Computed values

Compound	Space group	Theory	Remark	Result	experiment
BaSm2Te4	No. 62	r2SCAN+rVV10	4f levels left out	gap slope with pressure -80.6 meV/GPa; calculated gap slope with log volume 3.29 eV; calculated least direct gap slope with log volume 3.29 eV; hydrostatic bulk modulus 40.8 GPa	-
CrMnAlB2	No. 38	r2SCAN	-	field gradient Vzz (Cr) 1.52 ×10²¹ V/m²; field gradient's asymmetry (Cr) 0.46; quadrupole coupling size (Cr) 5.50 MHz; highest NQR line (Cr) 2.85 MHz; field gradient Vzz (Mn) -0.76 ×10²¹ V/m²; field gradient's asymmetry (Mn) 0.78	-
Y2Mg3Cu9	C222	r2SCAN	-	reflectance (450 nm) 51 %; reflectance (550 nm) 60 %; reflectance (633 nm) 72 %; reflectance (650 nm) 74 %	-
MnAl5	No. 182	r2SCAN	-	largest spin moment within a sphere 2.98 μB; best other order less best altermagnet -54 meV per magnetic atom	-
Mo2Ga2Al7	C2/m	r2SCAN	-	interband ε2 (0.5 eV) 36; interband ε2 (0.75 eV) 20; interband ε2 (1 eV) 16; interband ε2 (1.25 eV) 20; interband ε2 (1.5 eV) 20; interband ε2 (2 eV) 18	-
sarcopside-type trimagnesium phosphate	-	r2SCAN shifted to the HSE06 gap	-	refractive index at long wavelengths 1.59; electronic permittivity 2.53; refractive index at 589 nm 1.60; birefringence at long wavelengths 0.032; birefringence at 589 nm 0.033; Abbe number 89	refractive index = 1.544 (farringtonite, at 589 nm, middle principal value)
FeZn7	No. 225	r2SCAN	-	net moment 0.3 μB per atom	-
Sc3Ir2Zn	No. 123	r2SCAN	-	shear modulus 72.3 GPa; Young's modulus 183 GPa; Poisson ratio 0.27; density 9.42 g/cm³; hydrostatic bulk modulus 131 GPa; universal anisotropy index 0.22	-
MgVB14	Imma	r2SCAN	-	energy of formation -0.1 eV per atom	-
MnAl2I6Br2	No. 12	r2SCAN+U+rVV10	-	energy of formation -0.9 eV per atom	-
YbPdGa2	No. 63	r2SCAN	-	quadrupole coupling size (Ga) 18.0 MHz; highest NQR line (Ga) 9.28 MHz	-
BaPdO2	No. 123	r2SCAN	-	mean Bader basin volume (Ba) 22.1 Å³; mean Bader basin volume (Pd) 17.3 Å³; mean Bader basin volume (O) 12.1 Å³	-
Ta3Au4	No. 139	r2SCAN	-	states at Fermi level with spin-orbit coupling 0.69 per eV per atom	-
BaNb2Xe5F22	Fmmm	r2SCAN+SOC	-	valence spin splitting 0.00 meV; valence spin splitting coefficient α 0.00 eV Å; conduction spin splitting 0.00 meV; conduction spin splitting coefficient α 0.00 eV Å	-
Au2InGaTe4	No. 82	r2SCAN+rVV10	-	states at the Fermi level per eV per atom of its element (Au 5d) 0.002; states at the Fermi level per eV per atom of its element (In 5s) 0.00; states at the Fermi level per eV per atom of its element (In 5p) 0.00; states at the Fermi level per eV per atom of its element (Ga 4s) 0.00; states at the Fermi level per eV per atom of its element (Ga 4p) 0.00; states at the Fermi level per eV per atom of its element (Te 5s) 0.00	-
Ag2Sc2TiS6	P-31m	r2SCAN+SOC	-	valence spin splitting 0.00 meV; valence spin splitting coefficient α 0.00 eV Å; conduction spin splitting 0.00 meV; conduction spin splitting coefficient α 0.00 eV Å	-
Pt3Si	P4/mbm	r2SCAN	-	states at Fermi level with spin-orbit coupling 0.18 per eV per atom; cohesive energy with spin-orbit coupling 5.46 eV/atom	-
ordered In0.5Al0.5P	No. 122	r2SCAN	-	shear modulus 42.4 GPa; Young's modulus 108 GPa; Poisson ratio 0.27; density 3.69 g/cm³; hydrostatic bulk modulus 79.2 GPa; universal anisotropy index 0.57	-
Mg30MnAlO32	No. 123	r2SCAN+U	-	mean Bader charge (Mg) 1.74 e; mean Bader charge (Mn) 0.81 e; mean Bader charge (Al) 2.57 e; mean Bader charge (O) -1.74 e	-
C2H7NO2S	No. 14	r2SCAN+rVV10	-	volume 9 Å³ per atom	volume = 9.47 Å³/atom (150 K, diffraction)
Mn3SnO6	Pc	r2SCAN+U shifted to the HSE06 gap	-	refractive index at long wavelengths 2.28; electronic permittivity 5.21; refractive index at 589 nm 2.71; birefringence at long wavelengths 0.344; birefringence at 589 nm 0.994; onset of direct absorption at 1 per μm 2.05 eV	-
PdCu3	No. 139	r2SCAN	-	volume 12 Å³ per atom	PdCu3 (P4/mmm): volume = 12.50 Å³/atom (diffraction)
TlScSiS4	No. 11	HSE06	-	calculated band gap 2.9 eV	-
Ba4In2F	No. 139	r2SCAN	-	log moment slope with log volume 2.66; hydrostatic bulk modulus 23.2 GPa	-
Sc2ZnSn2	No. 127	r2SCAN	-	mean Bader charge (Sc) 1.43 e; mean Bader charge (Zn) -0.31 e; mean Bader charge (Sn) -1.28 e	-
K3Cd4F12	No. 204	r2SCAN	-	mean Bader charge (K) 0.91 e; mean Bader charge (Cd) 1.56 e; mean Bader charge (F) -0.75 e	-
Ti2MnRu	No. 225	r2SCAN	-	volume 14 Å³ per atom	-
Sc8Rh2Al	No. 44	r2SCAN	-	width of hyperbolic range 0.00 eV; mean interband ε2 from 800 to 2500 nm 35	-
Li2IrO4	C2/m	HSE06	-	calculated band gap 1.1 eV	-
C26H34N2O4	P1	r2SCAN+rVV10 shifted to the HSE06 gap	-	refractive index at 589 nm (at 31° from b) 1.58; refractive index at 589 nm (at 36° from c) 1.73; refractive index at 589 nm (at 24° from a) 1.78	-
Ce2Mg17Ru4	No. 121	r2SCAN	-	plasma frequency 2.36 eV; rms Fermi velocity 3.13 ×10⁵ m/s; resistivity times mean free path 31.0 ×10⁻¹⁶ Ω m²; lowest plasma frequency 2.07 eV; highest plasma frequency 2.49 eV; resistivity times mean free path along best axis 28.8 ×10⁻¹⁶ Ω m²	-
Ca3Pd4Al4	No. 217	r2SCAN	-	mean Bader basin volume (Ca) 15.3 Å³; mean Bader basin volume (Pd) 35.9 Å³; mean Bader basin volume (Al) 10.0 Å³	-